Simulation summary

Q: What does mBEEF give for Mg3TaPd4 in P4/mmm?
A: The average volume per atom is 15.5 Å³/atom.

Task: estimate the rev-vdW-DF2 result for KTlBa$_{2}$Br$_{6}$ in #146.
Answer: lowest optical-branch frequency at the BZ center (negative for an imaginary mode) 32.87 cm⁻¹

Experiment gives PdSeO3 (P21/m) an optical gap of 2.71 eV (nanostructure, 2 layers, UV-vis absorption).
Task: estimate the DFT (LDA) result for PdSeO3 in P21/m (-1.6% biaxial strain in the (001) plane).
Answer: theoretical bandgap 0.80 eV

Q: What does EAM (force field) give for Ti$_{8}$Pd in #139 (remark: doubtful: it relaxed to a cell whose proportions differ from the given one's by over 8%)?
A: The shear modulus (VRH average) is 30.11 GPa, the E$_{Hill}$ is 83.45 GPa, the c$_{11}$ is 129.1 GPa, the c$_{12}$ is 118.2 GPa, the c$_{13}$ is 118.7 GPa and the c$_{33}$ is 127.6 GPa.

Task: estimate the HSEsol+SOC result for In2S in P-3m1.
Answer: theoretical bandgap 0.00 eV

Task: estimate the G0W0+BSE result for CaHfO$_{3}$ in #63.
Answer: binding energy of the first direct exciton 0.454 eV and BSE refractive index at 589 nm 2.069

Task: estimate the r2SCAN+rVV10 result for ZrMoSe$_{3}$Te in #156 (-0.5% isotropic strain within the (0001) plane).
Answer: unit-cell edge length a 3.499 angstrom, c 13.50 angstrom, mass per unit volume 6.399 g/cm³, nearest-neighbor distance averaged over all atoms 2.647 angstrom, shortest Te–neighbor distance in the first coordination shell 2.909 angstrom and first-shell Te bond distance (max.) 2.909 angstrom

Q: What does DFT (LDA) give for Rb$_{2}$PtF$_{4}$Cl$_{2}$ in #139?
A: The E$_{form}$ is -2.03 eV/atom.

Q: What does MS2 give for Mg$_{2}$PtRhCu$_{4}$ in #139?
A: The electronic density of states near the Fermi level (within about 0.2 eV) is 0.310 states/eV per atom.

Q: What does DFT-r2SCAN give for ordered CaSn$_{0.5}$Ge$_{0.5}$Se$_{2}$ in #10 (-1.5% isotropic strain within the (001) plane)?
A: The average volume per atom is 25.5 Å³/atom.

Task: estimate the DFT-PBEsol result for rhombohedral perovskite BiAlO$_{3}$ (+2.25% shear, axes [1$\bar{1}$00] and [11$\bar{2}$0]) (remark: without LO-TO splitting).
Answer: highest Γ-point phonon frequency 719 cm⁻¹

Task: estimate the DFT (LDA) result for Pd$_{2}$CuAs in #225.
Answer: average volume per atom 13.7 Å³/atom